| Compound | Symmetry | System | Theory | Remark | Result | experimental value |
|---|---|---|---|---|---|---|
| Ge2SiN4 | P2_1/m | - | SCAN | - | computed largest energy gap near the Fermi level 3.413 eV; computed HOMO-LUMO energy gap ΔE_HL 3.413 eV | - |
| MgZnO2 | P3m1 | neutral Mg-on-Zn antisite (site 1 of 2), 32-atom cell | PBEsol+D3(BJ) | - | computed largest energy gap near the Fermi level 1.869 eV; computed HOMO-LUMO energy gap ΔE_HL 1.869 eV | MgZnO2 (alloy, P63mc): band gap = 4.5 eV (film) |
| sphalerite ZnTe | - | P-for-Te substitution, 1 out of 16 | DFT (PBEsol) | - | computed largest energy gap near the Fermi level 1.342 eV; computed HOMO-LUMO energy gap ΔE_HL 0.000 eV | undoped ZnTe (cubic, F-43m): band gap = 2.26 eV (300 K) |
| Pt4S4TeSe3 | - | Ga-for-Pt substitution (next to 3 S and 3 Se) in a sheet, with 8.33% gallium | HSE03 | doubtful: the cells may be in different spin or electronic states, so their differences needn't come from the stated change | computed largest energy gap near the Fermi level 1.506 eV; computed HOMO-LUMO energy gap ΔE_HL 0.075 eV; total spin magnetic moment of the cell 1 μB | - |
| SnSiGe2 | P-4m2 | - | PBEsol0 | - | computed largest energy gap near the Fermi level 1.284 eV; computed HOMO-LUMO energy gap ΔE_HL 1.284 eV | - |
| CaZnO2 | P-4m2 | Sn substituting for Zn, 1 in 8 | PBE+D3 | - | computed largest energy gap near the Fermi level 0.526 eV; computed HOMO-LUMO energy gap ΔE_HL 0.526 eV | - |
| GeBi2Sb2Te7 | P3m1 | - | rSCAN | - | computed largest energy gap near the Fermi level 0.350 eV; computed HOMO-LUMO energy gap ΔE_HL 0.350 eV | - |
| tetragonal ZrO2 | - | Hf-for-Zr substitution, 1 out of 8 | HSE06@PBE | - | computed largest energy gap near the Fermi level 6.128 eV; computed HOMO-LUMO energy gap ΔE_HL 6.128 eV | undoped ZrO2 (tetragonal, P42/nmc): band gap = 5.8 eV |
| B4SbP3 | P-43m | - | HSE06 hybrid DFT | - | computed largest energy gap near the Fermi level 1.671 eV; computed HOMO-LUMO energy gap ΔE_HL 1.671 eV | - |
| Zn2SSe | P3m1 | neutral Zn vacancy (next to 3 S and 1 Se), 36-atom simulation cell, +3% equibiaxial strain parallel to (0001) | B3LYP | - | computed largest energy gap near the Fermi level 2.253 eV; computed HOMO-LUMO energy gap ΔE_HL 0.552 eV; total spin magnetic moment of the cell 2 μB; largest local magnetic moment (spin contribution) 0.218 μB | - |
| BN | - | 2D slab, +1.6% in-plane biaxial strain | PBE0@PBE | - | computed largest energy gap near the Fermi level 6.364 eV; computed HOMO-LUMO energy gap ΔE_HL 6.364 eV | - |
| MgGeCS | Pmm2 | - | PBE0@PBE | - | computed largest energy gap near the Fermi level 1.851 eV; computed HOMO-LUMO energy gap ΔE_HL 1.851 eV | - |
| Mo4S5Se3 | P3m1 | neutral Se on the S site (site 5 of 5), 36-atom host supercell | PBE0@PBE | - | computed largest energy gap near the Fermi level 1.706 eV; computed HOMO-LUMO energy gap ΔE_HL 1.706 eV | - |
| CdZn2S3 | P3m1 | As-for-S substitution (next to 1 Cd and 3 Zn), with 3.7% arsenic | HSE06 hybrid DFT | - | computed largest energy gap near the Fermi level 1.619 eV; computed HOMO-LUMO energy gap ΔE_HL 0.574 eV; total spin magnetic moment of the cell 1 μB; largest local magnetic moment (spin contribution) 0.269 μB | - |
| CdHgSe2 | P3m1 | neutral Se vacancy (next to 1 Cd and 3 Hg), 36-atom cell | HSE06 hybrid DFT | - | computed largest energy gap near the Fermi level 1.320 eV; computed HOMO-LUMO energy gap ΔE_HL 1.320 eV | - |
| diamond (C) | - | - | r2SCAN meta-GGA | - | computed largest energy gap near the Fermi level 4.329 eV; computed HOMO-LUMO energy gap ΔE_HL 4.329 eV | band gap = 5.5 eV (diamond, 298 K) |
| Na3LiAl4O8 | C2 | - | r2SCAN meta-GGA | - | computed largest energy gap near the Fermi level 4.611 eV; computed HOMO-LUMO energy gap ΔE_HL 4.611 eV | - |
| NaSbSe2 | R-3m | P-for-Se substitution, 1 out of 32 | PBE+D3 | doubtful: the cells may differ in a second way, such as a distortion that only some of them made, so their differences needn't come from the stated change | computed largest energy gap near the Fermi level 0.679 eV | undoped NaSbSe2 (Fm-3m): band gap = 1.3 eV (298 K, approximate) |
| Zn3SSeTe | P3m1 | - | r2SCAN meta-GGA | - | computed largest energy gap near the Fermi level 0.884 eV; computed HOMO-LUMO energy gap ΔE_HL 0.884 eV | - |
| MgTe | P6422 | - | DFT (PBE) | - | computed largest energy gap near the Fermi level 1.621 eV; computed HOMO-LUMO energy gap ΔE_HL 1.621 eV | MgTe (zincblende, F-43m): band gap = 3.4 eV (direct, low temperature) |
| Li2GaAlO4 | C2221 | - | HSE06 hybrid DFT | - | computed largest energy gap near the Fermi level 5.776 eV; computed HOMO-LUMO energy gap ΔE_HL 5.776 eV | - |
| alpha-PbO2-type GeO2 | - | neutral O interstitial, 24-atom host supercell | r²SCAN+rVV10 | - | computed largest energy gap near the Fermi level 2.274 eV; computed HOMO-LUMO energy gap ΔE_HL 2.274 eV | undoped GeO2 (rutile, P42/mnm): band gap = 4.6 eV |
| GaAlN2 | P4/mmm | under +0.8% of biaxial strain in the (001) plane | PBE0 | - | computed largest energy gap near the Fermi level 3.200 eV; computed HOMO-LUMO energy gap ΔE_HL 3.200 eV | - |
| Cd2HgS2Se | P3m1 | Bi-for-Cd substitution (next to 3 S and 1 Se), 1 out of 8 | PW91 | - | computed largest energy gap near the Fermi level 0.359 eV; computed HOMO-LUMO energy gap ΔE_HL 0.000 eV | - |
| LiSnCl3 | R3c | neutral Li-on-Sn antisite, 30-atom cell | DFT (PBEsol) | doubtful | computed largest energy gap near the Fermi level 2.445 eV; computed HOMO-LUMO energy gap ΔE_HL 0.319 eV | - |
| GeSi5 | Cm | - | DFT-LDA | - | computed largest energy gap near the Fermi level 0.306 eV; computed HOMO-LUMO energy gap ΔE_HL 0.306 eV | - |
| Ga4Se3S | P3m1 | +2% biaxial strain in the (0001) plane | DFT-LDA | - | computed largest energy gap near the Fermi level 0.316 eV; computed HOMO-LUMO energy gap ΔE_HL 0.316 eV | - |
| InGa2AsSb2 | Cm | neutral Ga on the In site (site 1 of 2), 36-atom host supercell | mBJ | - | computed largest energy gap near the Fermi level 0.298 eV; computed HOMO-LUMO energy gap ΔE_HL 0.298 eV | - |
| Sb4S3Se3 | Pmc2_1 | Te-for-Se substitution (5-fold site), 1 out of 12 | revPBE+D3(BJ) | - | computed largest energy gap near the Fermi level 0.845 eV; computed HOMO-LUMO energy gap ΔE_HL 0.845 eV | Sb4S3Se3 (alloy, Pnma): band gap = 1.33 eV (nanostructure, optical absorption) |
| MgSn2O3 | P2_1/m | Sb-for-Mg substitution, 1 out of 4 | DFT (PBE) | - | computed largest energy gap near the Fermi level 1.174 eV; computed HOMO-LUMO energy gap ΔE_HL 0.000 eV | - |
| SiGe3C4 | P-43m | - | r²SCAN+rVV10 | - | computed largest energy gap near the Fermi level 1.999 eV; computed HOMO-LUMO energy gap ΔE_HL 1.999 eV | - |
| BaSrTi2O6 | I4mm | Sb substituting for Ti, 1 in 6 | DFT (PBE) | - | computed largest energy gap near the Fermi level 2.065 eV; computed HOMO-LUMO energy gap ΔE_HL 0.000 eV | Ba0.5Sr0.5TiO3 (alloy, Pm-3m): optical gap = 3.05 eV (film, spin-coated at 5500 rpm on Si(100), annealed 850 C, reflectance Tauc plot) |